We ran DFT (LDA) on MnRuPtPd intermetallic (space group Pmmm) (on the lattice of MnFePtPd) and found that its density of states within about 0.2 eV of the Fermi level is 1.018 states/eV per atom, its mean Fermi velocity is 3.533 10⁵ m/s, its spin polarisation near the Fermi level is 35.14 % and its largest spin moment on one atom is 2.685 μB.

We ran revTPSS on PtCuAl₄ intermetallic (space group P4/mmm) (at 6 GPa) and found that its density of states within about 0.2 eV of the Fermi level is 0.339 states/eV per atom.

We ran SevenNet-0 (machine-learned potential) on Hg₆SeS₂Te₃ (space group P31m) and found that its elastic constant C44 is 5.90 GPa.

When Sn4S7Se (space group R3m) is calculated with PET-MAD-S 1.6 (machine-learned potential), the formation energy is -0.51 eV per atom.

We ran rev-vdW-DF2 on gamma-TiCu and found that its density of states within about 0.2 eV of the Fermi level is 0.618 states/eV per atom and its mean Fermi velocity is 3.718 10⁵ m/s.

We ran DFT (PBEsol) on tin(IV) nitride (space group I-43d) and found that its calculated band gap is 0.31 eV. Experiment gives Sn3N4 (γ, spinel, Fd-3m) a band gap of 1.55 eV.

When Zn₂AgAl intermetallic (space group F-43m) is calculated with DFT (PBE), the volume is 16.4 Å³ per atom.

When cubic lead hafnate is calculated with PET-MAD-S 1.6 (machine-learned potential), the volume is 14.1 Å³ per atom. In the lab, PbHfO3 (Pbam) shows a volume of 13.97 Å³/atom (diffraction).

We ran PBE+D3(BJ) on the bismuth vanadium sulfide BiVS₄ (space group P-6m2) (-1.2% uniaxial strain along [1-100]) and found that its density of states within about 0.2 eV of the Fermi level is 0.656 states/eV per atom, its spin polarisation near the Fermi level is -21.06 %, its largest spin moment on one atom is 0.815 μB, its energy relative to the unstrained cell is 0.762 meV/atom and its uniaxial stress, positive in tension is -0.999 GPa.

We ran DFT (PBEsol) on LaBi₂Pb intermetallic (space group P4/mmm) and found that its volume is 29.9 Å³ per atom.

We ran PET-OMAD-S (machine-learned potential) on Ag₂CuSn intermetallic (space group Pmm2) (+3% biaxial strain in the (010) plane) and found that its energy relative to the unstrained cell is 10.86 meV/atom and its mean in-plane stress, positive in tension is 3.338 GPa.

When the manganese ruthenium phosphide MnRuP₂ (space group P2₁/m) (-1.5% biaxial strain in the (100) plane) is calculated with PET-MAD-S 1.6 (machine-learned potential), the energy relative to the unstrained cell is 6.707 meV/atom and the mean in-plane stress, positive in tension is -5.891 GPa.

When ordered Si₀.₆₂₅Ge₀.₃₇₅ (space group P-43m) (-2% biaxial strain in the (110) plane) is calculated with Tersoff (force field), the volume is 20.3 Å³ per atom.

We ran rev-vdW-DF2 on 2H-chromium diselenide (+1% biaxial strain in the (0001) plane) and found that its lattice constant a is 3.227 Å, its lattice constant c is 12.68 Å, its density is 6.097 g/cm³, its mean distance to the nearest neighbour is 2.432 Å, its shortest distance from Cr to its first shell of neighbours is 2.432 Å and its longest distance from Cr to its first shell of neighbours is 2.432 Å.

We ran DFT (r2SCAN) on delafossite PtCoO₂ and found that its lattice constant a is 2.824 Å, its lattice constant c is 17.84 Å, its density is 11.56 g/cm³, its mean distance to the nearest neighbour is 1.924 Å, its shortest distance from Pt to its first shell of neighbours is 2.003 Å and its longest distance from Pt to its first shell of neighbours is 2.003 Å. As measured, it has a = 2.823, c = 17.808 Å (delafossite, hexagonal setting, powder XRD).

We ran WC on L12-ordered Fe₃Pt (+1.2% biaxial strain in the (001) plane) and found that its magnetic moment is 2.11 μB per atom. Experimentally, unstrained Fe3Pt (Cu3Au (L1_2) type, ordered, Pm-3m) has a saturation moment per atom of 2.2 μB (extrapolated to 0 K, magnetization).

We ran DFT (PBE) on copper(I) oxide (space group Pn-3m) (-3% uniaxial strain along [111]) and found that its lowest optical phonon at the zone centre (negative if imaginary) is 68.38 cm⁻¹.

When cubic ZrO2 (space group Fm-3m) (at 6 GPa) is calculated with PET-OMat-S (machine-learned potential), the lowest optical phonon at the zone centre (negative if imaginary) is 252.8 cm⁻¹.

We ran PET-MAD-S 1.6 (machine-learned potential) on the calcium zinc silicide CaZn₂Si₂ (space group Imm2) and found that its volume is 17.9 Å³ per atom.

When a nanosheet of Ga₂SeTe₂ is calculated with DFT (PBE), the lowest optical phonon at the zone centre (negative if imaginary) is -42.28 cm⁻¹.

When As₂SiTeO₈ (space group Pm) is calculated with rev-vdW-DF2, the calculated smallest direct gap is 1.989 eV.

We ran DFT (PBEsol) on bismuth(III) oxide (space group P-4b2) and found that its energy relative to the P21/c structure is 259.3 meV/atom.

We ran DFT (PBEsol) on ordered CdSe₀.₅S₀.₅ (space group Pmn2₁) (+1.5% biaxial strain in the (001) plane) and found that its electron effective mass is 0.07 electron masses.

We ran DFT (PBE) on ordered HgSe₀.₅Te₀.₅ (space group R3m) (+2% uniaxial strain along [0001], other dimensions held) and found that its energy relative to the unstrained cell is 2.335 meV/atom and its uniaxial stress, positive in tension is 1.265 GPa.